Computed values

DFT-HSE06 predicts that Mo8Pd in I4/mmm has a volume of 15.4 Å³ per atom.
DFT (LDA) predicts that copper germanium sulphide (Cu2GeS3) in Cm (Imm2 order) has a volume of 17.5 Å³ per atom.
DFT-HSE06 predicts that Ta2FeIr2CoAl2 in P-4m2 (remark: doubtful) has a volume of 14.5 Å³ per atom.
DFT-r2SCAN gives V3Mo4 in I4/mmm (-0.75% biaxial strain in the (110) plane) a volume of 14.5 Å³ per atom.
DFT-HSE06 predicts that MgCu2SnS4 in P-42m has a volume of 20.8 Å³ per atom.
DFT (LDA) predicts that CH4P2Te in P2_12_12 (at 0.5 GPa) has a volume of 14.3 Å³ per atom.
rev-vdW-DF2 gives GeBi4S7 in Cm a volume of 24.9 Å³ per atom.
DFT-HSE06 gives ordered Mg0.5Hg0.25Cd0.25Te in P3m1 a volume of 34.6 Å³ per atom.
PET-MAD-S 1.6 (machine-learned potential) gives Rh2Pd3 in R-3m a volume of 14.4 Å³ per atom.
TPSSh predicts that Rb2Ag2HfS4 in C222 has a volume of 28.3 Å³ per atom.
PET-OMAD-S (machine-learned potential) gives Pt2Al in Pmma (+1.5% biaxial strain in the (001) plane) a volume of 14.7 Å³ per atom.
Experiment gives SiSe2 (Ibam) at ambient pressure a volume of 28.28 Å³/atom (diffraction). rev-vdW-DF2 predicts that SiSe2 in Ibam (at 4 GPa) has a volume of 23.3 Å³ per atom.
rev-vdW-DF2 gives Hf3S3Se2Te in Cm a volume of 24.3 Å³ per atom.
DFT-HSE06 predicts that Li2AgF3 in P-3m1 (at 6 GPa) has a volume of 9.5 Å³ per atom.
Experiment gives unstrained BaFe4O7 (P63/m) a volume of 13.27 Å³/atom (diffraction). DFT-HSE06 gives BaFe4O7 in P6_3/m (+0.75% uniaxial strain along [1-100]) (remark: not the ground state) a volume of 13.5 Å³ per atom.
PET-MAD-S 1.6 (machine-learned potential) predicts that Cd3Hg2ZnTe6 in Cm has a volume of 34.1 Å³ per atom.